Hf29MnN40 [Cm] by DFT (r2SCAN) → mean atomic volume 13 Å^3/atom
In2SiO5 [C2/c] by hybrid DFT (HSE06) → mean atomic volume 12 Å^3/atom
CaSi2B2O8 [P-1] by DFT (r2SCAN) → mean atomic volume 8 Å^3/atom [measured: CaSi2B2O8 (Pnma): volume = 10.45 Å³/atom (298 K, diffraction)]
Sr7Pt4Ag2Sb6Cl2 [R-3m] by r2SCAN+rVV10 → mean atomic volume 27 Å^3/atom
TiHfGa4Ba8Te2O24 [C2/m] by DFT (r2SCAN) → mean atomic volume 13 Å^3/atom
AlMoSi [C2] by DFT (r2SCAN) → mean atomic volume 14 Å^3/atom
Hf2O3Te [Pca21] by r2SCAN+rVV10 → mean atomic volume 15 Å^3/atom
TaUC2 [P63/mmc] by DFT (r2SCAN) → mean atomic volume 13 Å^3/atom
YInP2 [P3m1] by r2SCAN+rVV10 → mean atomic volume 25 Å^3/atom
SnB4O7 [P-1] by DFT (r2SCAN) → mean atomic volume 13 Å^3/atom
TaAg3Te4 [P-43m] by r2SCAN+rVV10 → mean atomic volume 32 Å^3/atom
GaCuTlO4 [P21/m] by DFT (r2SCAN) → mean atomic volume 12 Å^3/atom